First-principles data

Compound & Symmetry & System & Method & Remark & Result & experiment \\
\hline
V2CoNiSi2 & P-3m1 & 2 + 2 superlattice & r²SCAN & - & density 6.504 g/cm³; mean distance to the nearest neighbour 2.375 Å; lattice constant a 3.974 Å; lattice constant c 10.29 Å; mean distance from Ni to its 3 nearest neighbours 2.305 Å; mean distance from Co to its 3 nearest neighbours 2.308 Å & - \\
HfO$_2$ & Pmn2$_1$ & - & HSE06 & - & volume 11.1 Å³ per atom & HfO2 (P21/c): volume 11.53 Å³/atom (diffraction) \\
SrNa$_2$S$_2$ & P$\bar{3}$m1 & - & SOGGA & - & mean electron mass 0.27 electron masses & - \\
GaAlAgS$_3$Br & Cm & 1 + 1 superlattice & GGA-PBEsol & - & mean electron mass 0.22 electron masses & - \\
Pb$_3$Sn$_3$Se$_2$Te$_4$ & Pm & - & BEEF-vdW & doubtful & hole mass (harmonic mean over directions) 0.136 m_e & - \\
InAlAu$_2$Hf$_4$ & P4/nmm & 2 + 2 superlattice & r²SCAN & - & energy of formation -0.40 eV per atom & - \\
Zr2FeZn & P4/mmm & - & AM05 & - & volume 16.7 Å³ per atom & - \\
ZnHf$_2$N & Cmcm & - & r2SCAN+SOC & - & density of states within about 0.4 eV of the Fermi level 0.364 states/eV per atom & - \\
PtAg$_3$ & Pm$\bar{3}$m & - & r²SCAN & doubtful & density of states within about 0.4 eV of the Fermi level 0.258 states/eV per atom & - \\
Pt$_2$IrMn & P4/mmm & - & WC & not the ground state & net moment 0.88 μB per atom & - \\
Y2SeSF2 & P2/m & 1 + 1 superlattice & GGA-PBEsol & doubtful & hole mass (harmonic mean over directions) 0.950 m_e & - \\
NbS$_2$H & - & sheet & r2SCAN+D3(BJ) & - & ionization potential 6.94 eV & - \\
SnPbCdZnK$_2$Rb$_2$ & Cm & 1 + 1 superlattice & r2SCAN+rVV10 & - & calculated band gap 0.31 eV & - \\
AgSbSe & Pnma & - & PET-OMat-S (machine-learned potential) & - & volume 30.2 Å³ per atom & - \\
Hf$_4$Sc$_2$AsP & Amm2 & 1 + 1 superlattice & LDA & - & density of states within about 0.4 eV of the Fermi level 0.838 states/eV per atom & - \\
NbTiC & P3m1 & 3 + 3 superlattice & GGA-PBEsol & - & energy of formation -0.60 eV per atom & - \\